## α-Si3N4 [P31c], +1.5% biaxial strain in the (0001) plane, other dimensions held
PBEsol results
energy relative to the unstrained cell: 7.716 meV/atom
mean in-plane stress, positive in tension: 7.859 GPa

## potassium thioantimonate (K$_3$SbS$_4$) [#161]
PET-OMAD-S+D3(BJ) (machine-learned potential) results
elastic Debye temperature: 207.4 K

## SnGeSiN4 [Pm]
PBEsol results
electron effective mass: 0.28 electron masses

## Li7BiO6 [R3]
PBEsol results
remark: doubtful
hole mass (harmonic mean over directions): 3.362 m_e

## SnGeSeTe [#6]
PET-OMAD-S (machine-learned potential) results
remark: doubtful: it includes the strain energy of another functional's geometry
formation energy: -0.2 eV per atom

## hafnium germanate (HfGeO$_4$) [#113]
r2SCAN results
calculated band gap: 3.3 eV

## Cd$_2$HgF$_6$ [#15]
PBE results
remark: doubtful: it includes the strain energy of another functional's geometry
formation energy: -1.9 eV per atom

## rutile hafnium dioxide, -3% uniaxial strain along [100]
GW (G₀W₀@PBE) results
calculated smallest direct gap: 5.855 eV
experiment: unstrained HfO2 (phase not stated): smallest direct gap 5.9 eV

## α-beryllium chloride [#72]
LDA results
calculated smallest direct gap: 6.152 eV

## B1-MoN [Fm-3m]
PBE results
volume: 10 Å³ per atom
experiment: MoN (P63mc): volume 10.01 Å³/atom (diffraction)

## Hf$_2$Pt$_2$S$_7$Se [#8]
PBEsol results
formation energy: -0.9 eV per atom

## MoSeTe [#186], -1.6% biaxial strain in the (0001) plane
PBEsol0 results
calculated smallest direct gap: 2.525 eV

## YCuOS [P-6m2]
SevenNet-l3i5 (machine-learned potential) results
lowest optical phonon at the zone centre (negative if imaginary): -170.8 cm⁻¹

## FeCoSi$_4$ [#166]
r2SCAN results
formation energy: -0.2 eV per atom

## In$_3$PSb$_2$ [#44], +0.75% uniaxial strain along [100]
PBEsol results
volume: 31 Å³ per atom

## MgZnTe$_2$ [#160]
PBE0@PBE results
calculated smallest direct gap: 2.901 eV

## Ba$_2$ZrSi$_2$O$_8$ [#100], -3% biaxial strain in the (001) plane
PBE results
lattice constant a: 8.577 Å
lattice constant c: 5.443 Å
density: 4.562 g/cm³
mean distance to the nearest neighbour: 1.826 Å
shortest distance from Si to its first shell of neighbours: 1.604 Å
longest distance from Si to its first shell of neighbours: 1.660 Å

## BiSbN$_2$Cl$_2$ [#65], at 3 GPa
WC results
remark: doubtful
density of states within about 0.2 eV of the Fermi level: 0.300 states/eV per atom

## CuCoSeTe, two-dimensional structure, on the lattice of FeCoSeTe
LDA results
remark: doubtful
work function: 4.7 eV

## GePb$_3$C$_3$Sn [#6], -1% biaxial strain in the (100) plane
MACE-MPA-0 (machine-learned potential) results
energy relative to the unstrained cell: 1.917 meV/atom
mean in-plane stress, positive in tension: -1.463 GPa

## SrAl$_2$ZrO$_6$ [#121]
LDA results
electron effective mass: 1.28 electron masses

## GaAlAsSb [#160], -0.8% biaxial strain in the (0001) plane
PBEsol results
calculated smallest direct gap: 0.223 eV

## CaSnF$_2$I$_2$, two-dimensional structure
HSE06 results
remark: doubtful: the step to a band edge, which was taken from another method's bands, may not hold here
calculated band gap: 3.4 eV

## RuIr [#187]
PBE results
volume: 14 Å³ per atom

## TiMo2Co2Si3 [Cmcm], at 2 GPa
PBEsol results
volume: 13 Å³ per atom

## hafnium monoboride (HfB) [#225], on the lattice of HfC
optB88-vdW results
Poisson's ratio (Hill average): 0.308
longitudinal speed of sound in a polycrystal: 5.849 km/s
transverse speed of sound in a polycrystal: 3.082 km/s
elastic Debye temperature: 441.5 K

## HgPb₂SnTe₄ [P4/mmm]
MACE-MPA-0 (machine-learned potential) results
volume: 33 Å³ per atom

## In7P5As2 [R3m], +2.4% uniaxial strain along [0001]
PBEsol results
calculated band gap: 0.0 eV

## silicon dioxide (SiO$_2$) [#182]
PBEsol results
formation energy: -2.8 eV per atom
experiment: SiO2 (P3121): formation enthalpy -910.9 kJ/mol (298 K, Kubaschewski thermochemical tables)

## Ru4SnSi3 [R3]
MACE-MPA-0 (machine-learned potential) results
volume: 14 Å³ per atom

## cubic double perovskite CoPb$_2$TeO$_6$
PBE results
remark: not the ground state
density of states within about 0.2 eV of the Fermi level: 0.655 states/eV per atom
spin polarisation near the Fermi level: -99.40 %
largest spin moment on one atom: 2.531 μB
experiment: CoPb2TeO6 (monoclinic ordered double perovskite, P21/c): ordered moment 2.43 μB (for Co, 5 K, neutron powder diffraction)

## Cd$_5$HgS$_2$Se$_4$ [#156]
Stillinger-Weber (force field) results
lowest optical phonon at the zone centre (negative if imaginary): 32.60 cm⁻¹